[DFT (r2SCAN)] Ag₂I₄Te (space group I4/m), (100) slab, 8.0-Å-thick slab: electron affinity = 4.72 eV
[hybrid DFT (HSE06)] MgSnSr (space group Pnma), (001) slab, 8.7-Å-thick slab: electron affinity = 2.10 eV
[DFT (r2SCAN)] CaO₈Ti₂W (space group C2/m), (100) slab, 7.0-Å-thick slab: electron affinity = 4.48 eV
[hybrid DFT (HSE06)] BrO₄Tl (space group Pnma), (001) slab, 7.6-Å-thick slab: electron affinity = 3.56 eV
[hybrid DFT (HSE06)] ThNF (thorium nitride fluoride) (space group R3̄m), (101̄0) slab, 4.6-Å-thick slab: electron affinity = 2.39 eV
[hybrid DFT (HSE06)] Bi₂I₂STe, free-standing 2D crystal (remark: doubtful): electron affinity = 4.62 eV
[vdW-DF3-opt2] BBrMg₂N₂, (010) thin film, approx. thickness 10 Å, Ga instead of the outermost B: electron affinity = 3.41 eV
[HSEsol+SOC] K₂MoO₂S₂ (potassium dithiomolybdate) (space group C2/c), (001) slab, 8.2-Å-thick slab: electron affinity = 3.08 eV
[DFT-LDA] Cl₅Cs₄Tl (space group I4), (110) slab, 22.7-Å-thick slab: electron affinity = 1.32 eV
[SCAN+rVV10] Mo₂RuTe₄ (space group P1̄), (100) slab, 13.8-Å-thick slab: electron affinity = 4.40 eV
[r2SCAN+D3(BJ)] SrHI (strontium hydride iodide) (space group P4/nmm), free-standing 2D crystal, layer count 1: electron affinity = 2.33 eV
[MS-PBEl] SrHOBr (space group P63mc), (11-20) surface, 4.1 Å film: electron affinity = 1.48 eV
[DFT (PBEsol)] Al₂In₃P₃Sb₂ (space group R3m), (112̄0) slab, 6.3-Å-thick slab: electron affinity = 4.77 eV
[DFT-LDA] MoTe2 (space group P-6m2), sheet, 1 layer: electron affinity = 4.11 eV [lab value: MoTe2 (P63/mmc): electron affinity 4.14 eV (film, 5.6 nm, UPS valence edge combined with the Tauc gap)]
[r2SCAN+rVV10] TlNi3O6 (space group C2/m), (010) surface, 8.4 Å film: electron affinity = 5.44 eV
[hybrid DFT (HSE06)] S₄SeZn₅ (space group I4̄m2), (100) slab, 7.7-Å-thick slab: electron affinity = 3.15 eV
[DFT (PBEsol)] CsF₆FeGa (space group P312), (112̄0) slab, 5.4-Å-thick slab: electron affinity = 2.68 eV
[HSE06+D3(BJ)] HfS₆SnTi (space group R3), free-standing 2D crystal, layer count 1 (remark: doubtful): electron affinity = 5.80 eV
[HISS] CdO₂Zn (space group Pna2₁), (100) slab, 11.8-Å-thick slab: electron affinity = 4.26 eV
[hybrid DFT (HSE06)] Rb2AgBiCl6 (space group I4/m), (100) surface, 7.3 Å film: electron affinity = 3.14 eV
[DFT (r2SCAN)] wolframite-type FeVO4 (space group P2/c), (001) surface, 7.1 Å film (remark: not the ground state): electron affinity = 5.73 eV
[PBEsol+D3(BJ)] Ag₂CaGeS₄ (space group I222), (100) slab, 16.9-Å-thick slab: electron affinity = 4.71 eV
[r2SCAN+D3(BJ)] S₃SeZr₂ (space group Pmn2₁), free-standing 2D crystal, thickness of 2 layers (remark: doubtful): electron affinity = 5.34 eV
[PBEsol+D3(BJ)] Bi₃InSe₆ (space group Cmc2₁), (110) slab, 8.9-Å-thick slab: electron affinity = 4.18 eV